DFT results

In the lab, NiPt (disordered, Fm-3m) shows a saturation moment per atom of 0.25 μB (disordered, vibrating sample magnetometer). According to DFT-PBE, L10 NiPt in P4/mmm, no. 123 (alternating spin-up and spin-down (100) planes) has a net magnetic moment μ of 0.00 μB/atom.
At the PET-OMat-S (machine-learned potential) level, Ti3SiC4 in P-43m, no. 215 shows a lowest Γ-point phonon frequency excluding acoustic modes (imaginary reported as negative) of 210.8 cm-1.
According to PET-OMat-S (machine-learned potential), FeCo2Pt in Pmm2, no. 25 (uniaxially strained by +1.6% along [010]) has a V/N of 12.5 Å³ per atom.
At the PET-OMAD-S (machine-learned potential) level, TiTaSi2 in Pmm2 (remark: doubtful: it relaxed to a cell whose proportions differ from the given one's by over 8%) shows a Voigt–Reuss–Hill shear modulus of 70.75 GPa and an isotropic Young's modulus in the Voigt–Reuss–Hill (VRH) scheme of 185.0 GPa.
According to PBE+D3(BJ), InSb in Pmmn, no. 59 has a N(E) within ~0.2 eV of E_F of 0.423 states/eV per atom and a mean magnitude of the group velocity on the Fermi surface of 10.23 10⁵ m/s.
According to PET-OMat-S (machine-learned potential), ordered Cd0.5Hg0.5Se0.5Te0.5 in P3m1, no. 156 has a bulk modulus of 37 GPa.
According to DFT-PBEsol, GaAl6Sb7 in I-4m2, no. 119 (biaxially strained by +1% in the (001) plane) has a cell length a of 4.406 Å, a c-axis length of 42.59 Å, a crystallographic density D_x of 4.354 g/cm^3, a mean NN distance of 2.676 Å, a shortest Sb nearest-neighbour distance of 2.667 Å and a maximum first-shell Sb–neighbour separation r_max of 2.679 Å.
According to DFT-PBE, ordered Ge0.5Si0.5O2 in P2_1/c, no. 14 (biaxially strained by +2.4% in the (010) plane) has a reciprocal of the direction-averaged inverse hole effective mass of 1.473 mₑ, a ΔE vs. the undeformed cell of 14.24 meV per atom and an average in-plane stress (tensile positive) of 10.69 GPa.
When GeTe (R3m) is measured, the optical gap is 0.8 eV (crystalline, approximate absorption edge, probably Burstein-shifted above the true gap). At the DFT-PBE level, cubic GeTe (remark: doubtful) shows a theoretical energy band gap of 0.30 eV.
At the DFT (r2SCAN) level, ordered Hf0.5Ti0.5Si in Cmmm, no. 65 (pressure: 20 GPa) shows a N(E) within ~0.2 eV of E_F of 0.412 states/eV per atom.
At the DFT-PBE level, TiWN in P3m1, no. 156 (uniaxially strained by -3% along [0001]) shows a cell length a of 3.035 Å, a c-axis length of 4.566 Å, a crystallographic density D_x of 11.21 g/cm^3, a mean NN distance of 2.088 Å, a shortest Ti nearest-neighbour distance of 2.071 Å and a maximum first-shell Ti–neighbour separation r_max of 2.071 Å.
According to DFT-PBEsol, ScBi2FeO6 in R3, no. 146 (uniaxially strained by +0.75% along [0001]) (remark: not the ground state) has a cell length a of 5.634 Å, a c-axis length of 14.18 Å, a crystallographic density D_x of 7.860 g/cm^3, a mean NN distance of 2.054 Å, a shortest Fe nearest-neighbour distance of 1.951 Å and a maximum first-shell Fe–neighbour separation r_max of 2.150 Å.
In experiments on unstrained InGaS3 (P61), the band gap is 2.73 eV (imaging spectroscopic ellipsometry). According to HSE06@PBE, InGaS3 in Cm, no. 8 (biaxially strained by +1.5% in the (010) plane) has a theoretical direct gap E_g,dir of 1.947 eV.
According to PET-OMat-S (machine-learned potential), TiCrN2 in P-3m1 has a V/N of 9.2 Å³ per atom.
At the PET-OMat-S+D3(BJ) (machine-learned potential) level, MgI2 in R-3m, no. 166 (biaxially strained by -1.5% in the (0001) plane) shows a lowest Γ-point phonon frequency excluding acoustic modes (imaginary reported as negative) of 66.65 cm-1.
At the DFT-PBE level, MgSeO in R3, no. 146 shows a V/N of 15.2 Å³ per atom.
According to DFT (LDA), TaGe2Sb in P3m1, no. 156 has a N(E) within ~0.4 eV of E_F of 0.531 states/eV per atom.
According to PET-OMat-S (machine-learned potential), MnNiP in P-62m, no. 189 (biaxially strained by +0.8% in the (10-10) plane) has a ΔE vs. the undeformed cell of 1.146 meV per atom and an average in-plane stress (tensile positive) of 1.891 GPa.
According to HSE06@PBE, Cs2CdSe2O6 in R-3m, no. 166 (under biaxial strain of +1.5% in the (10-10) plane, other dimensions fixed) has a theoretical direct gap E_g,dir of 5.606 eV.
At the PBE+U level, Mg2TiO4 in P-3m1, no. 164 shows a theoretical direct gap E_g,dir of 4.476 eV.
At the rVV10 level, ordered MoS0.5Se0.5Te in Cm, no. 8 (shear strain of +6.75% between the [100] and [010] directions) shows a reciprocal of the direction-averaged inverse hole effective mass of 1.411 mₑ, a ΔE vs. the undeformed cell of 5.137 meV per atom and a τ of 0.939 GPa.
At the DFT-PBE level, LuTaO4 in P21 shows a formation enthalpy of -3.21 eV atom⁻¹.
At the SevenNet-l3i5 (machine-learned potential) level, Ti4VCN4 in R3m, no. 160 shows a stiffness matrix element C44 of 131.3 GPa.
According to GW (G0W0 from PBE), ordered MoS0.5SeTe0.5 in P3m1, no. 156 (biaxially strained by -0.75% in the (0001) plane) (remark: doubtful) has a theoretical direct gap E_g,dir of 1.667 eV.